Simulation summary

ScNiZn (Imma) by GGA-PBEsol → density of states within about 0.4 eV of the Fermi level 0.798 states/eV per atom
MnCoSi (P6_3/mmc) by AM05 → density of states within about 0.4 eV of the Fermi level 0.821 states/eV per atom, spin polarisation near the Fermi level -18.19 %, largest spin moment on one atom 2.111 μB [observed: MnCoSi (Pnma): ordered moment 2.2 μB (powder, for Mn, neutron diffraction)]